Calculated properties

Formula & Symmetry & System & Theory & Remark & Result & observed \\
\hline
HfZrO$_{4}$ & - & 2D sheet, uniaxial strain of -1% in the sheet plane, transverse to the shortest primitive vector & PBEsol & - & E$_{vac}$ − E$_{CBM}$ 3.4 eV & - \\
NaLaZr2O6 & I-42m & - & PBEsol & doubtful: it includes the strain energy of another functional's geometry & ΔE$_{f}$ -3.3 eV/atom & - \\
Na$_{4}$BrCl$_{3}$ & Pm$\bar{3}$m & - & r2SCAN+D3(BJ) & - & computed smallest direct gap 5.803 eV & - \\
V3Nb2C5 & I4/mmm & - & PBE & - & computed band-gap energy 0.0 eV & - \\
sodium hexafluorobismuthate (NaBiF6) & Fm-3m & - & PBEsol & - & volume per atom 20 A^3/atom & NaBiF6 (R-3): volume 16.36 Å³/atom (diffraction) \\
RuPdNi2Ge4 & Pm & - & SevenNet-0 (machine-learned potential) & - & volume per atom 15 A^3/atom & - \\
BeCdNF & P3m1 & pressure: 5 GPa & PBEsol & - & electronic density of states near the Fermi level (within about 0.2 eV) 0.207 states/eV per atom & - \\
ZrV$_{4}$N$_{5}$ & I4/mmm & - & LDA & - & volume per atom 9 A^3/atom & - \\